Calculated properties

Q: What does TPSS give for cubic cadmium(II) sulfide [F-43m, cubic] (-1.5% biaxial strain in the (111) plane)?
A: The conduction-band effective mass is 0.14 m₀.
Experiment gives unstrained CdS (phase not stated) an electron mass of 0.21 m_e (averaged effective mass).

Q: What does GGA-PBEsol give for RuPdZn2 [Pmm2] (-0.5% biaxial strain in the (010) plane)?
A: The density of states within about 0.2 eV of the Fermi energy is 0.685 states/eV per atom and the ⟨v_F⟩ is 3.800 10⁵ m/s.

Task: estimate the GGA-PBE result for Zr5SrBa4O15 [Cmmm, orthorhombic].
Answer: conduction-band effective mass 0.51 m₀

Q: What does PET-MAD-S 1.6 (machine-learned potential) give for CaMgNF [I-4m2]?
A: The minimum optical phonon frequency ω_min at the Γ point (imaginary modes negative) is 37.53 cm⁻¹.

Task: estimate the GGA-PBE result for W2Co2CuAl3 [Pmmm].
Answer: first-shell W bond distance (max.) 2.751 angstrom

Task: estimate the PET-OMAD-S (machine-learned potential) result for Sc2LiNaS4 [P4/mmm, tetragonal].
Answer: C44 35.92 GPa

Task: estimate the GGA-PBEsol result for 27R-silicon carbide (+2% uniaxial strain along [1-100]).
Answer: conduction-band effective mass 0.38 m₀
When unstrained SiC (α, P63mc) is measured, the electron mass is 0.6 m_e (averaged effective mass).

Q: What does HSE06@PBE give for GaBNP [P-6m2, hexagonal]?
A: The calculated bandgap is 1.38 eV.

Task: estimate the PET-OMat-S (machine-learned potential) result for FeAg3 [Pmm2] (remark: without LO-TO splitting).
Answer: maximum zone-center phonon frequency (no LO-TO splitting) 181 cm⁻¹

Q: What does GGA-PBEsol give for lithium telluride [Fm-3m, cubic] (at 4 GPa)?
A: The volume per atom is 19.9 A^3/atom.
In experiments on Li2Te (Fm-3m) at ambient pressure, the volume is 22.93 Å³/atom (diffraction).

Q: What does rev-vdW-DF2 give for MgSnO2 [P4mm, tetragonal] (at 4 GPa)?
A: The calculated bandgap is 1.15 eV.

Q: What does DFT-LDA give for CsCd4P3 [R-3m]?
A: The compression modulus is 57 GPa.

Task: estimate the r2SCAN meta-GGA result for NbTaLi2O6 [C2, monoclinic].
Answer: volume per atom 12.0 A^3/atom

Task: estimate the SevenNet-l3i5 (machine-learned potential) result for gold(III) selenide [Fdd2, orthorhombic].
Answer: compression modulus 26 GPa

Task: estimate the GGA-PBE result for α-VSr2O4 [I4/mmm, tetragonal].
Answer: volume per atom 13.3 A^3/atom
In the lab, it shows a volume of 13.22 Å³/atom (diffraction).

Q: What does GGA-PBEsol give for HfTiSi [P63/mmc, hexagonal] (+2.4% biaxial strain in the (0001) plane, other dimensions held)?
A: The energy relative to the unstrained structure is 20.81 meV atom⁻¹ and the average in-plane stress (tensile positive) is 8.021 GPa.

Task: estimate the PBE+U result for CoCuAsO4 [Cmcm, orthorhombic].
Answer: a 5.650 angstrom, lattice constant b 8.809 angstrom and unit-cell edge length c 6.461 angstrom

Q: What does GGA-PBEsol give for Ni2Pd3PtSi3 [Amm2, orthorhombic] (+2% uniaxial strain along [100])?
A: The density of states within about 0.2 eV of the Fermi energy is 0.227 states/eV per atom, the energy relative to the unstrained structure is 1.341 meV atom⁻¹ and the uniaxial stress (tension positive) is 1.813 GPa.

Q: What does LAK give for YCo4B [P6/mmm] (remark: doubtful: it includes the strain energy of another functional's geometry)?
A: The ΔH_f is -0.08 eV/atom.

Q: What does GGA-PBE give for MnHfSi [Pnma, orthorhombic]?
A: The magnetic moment per atom is 0.51 Bohr magnetons per atom.

Task: estimate the revTPSS result for Al9NiTaTi [Fmm2, orthorhombic].
Answer: volume per atom 15.2 A^3/atom

Q: What does GFN1-xTB (tight binding) give for AlGa2InP4 [Cm, monoclinic] (+2% biaxial strain in the (010) plane, other dimensions held)?
A: The energy relative to the unstrained structure is 9.166 meV atom⁻¹ and the average in-plane stress (tensile positive) is 3.070 GPa.

Q: What does WC give for CuCoSbAs [P3m1, trigonal] (remark: doubtful: it includes the strain energy of another functional's geometry)?
A: The ΔH_f is -0.07 eV/atom.

Task: estimate the PBE+U result for Mn2BiSbO6 [Cmcm, orthorhombic].
Answer: volume per atom 16.1 A^3/atom

Task: estimate the GGA-PBEsol result for Al2GaInO6 [R3, rhombohedral].
Answer: conduction-band effective mass 0.30 m₀

Q: What does PET-OMat-S (machine-learned potential) give for NbBiLi2O6 [R3, rhombohedral] (+1% uniaxial strain along [0001])?
A: The volume per atom is 11.6 A^3/atom.

Task: estimate the GGA-PBE result for diamond cubic silicon.
Answer: modulus of rigidity (Hill average) 62.12 GPa, E_VRH 151.1 GPa, C11 152.6 GPa, C12 56.70 GPa and C44 73.89 GPa
In the lab, it shows a shear modulus of 63.7 GPa (300 K), a Young's modulus of 170 GPa (single crystal, bulk value), a C11 of 166 GPa (cubic, single crystal, 298 K), a C12 of 63.9 GPa (diamond, single crystal, pure) and a C44 of 79.6 GPa (cubic, single crystal, 298 K).

Task: estimate the PET-OMat-S (machine-learned potential) result for MoNbMn2O8 [Pm, monoclinic].
Answer: volume per atom 11.6 A^3/atom

Task: estimate the HSE06 hybrid DFT result for PtSn2TiSe8 [C2/m, monoclinic].
Answer: calculated minimum vertical band gap 0.594 eV

Q: What does HSE06@PBE give for Ga5InN6 [P31m, trigonal] (-2% biaxial strain in the (10-10) plane)?
A: The calculated minimum vertical band gap is 2.717 eV.

Q: What does vdW-DF-C09 give for W2SSe3 [P3m1] (remark: doubtful: it includes the strain energy of another functional's geometry)?
A: The ΔH_f is -0.64 eV/atom.

Q: What does SevenNet-l3i5+D3(BJ) (machine-learned potential) give for ordered Hf0.5Zr0.5S2 [P-3m1, trigonal] (+4.5% biaxial strain in the (0001) plane)?
A: The energy relative to the unstrained structure is 39.45 meV atom⁻¹ and the average in-plane stress (tensile positive) is 6.055 GPa.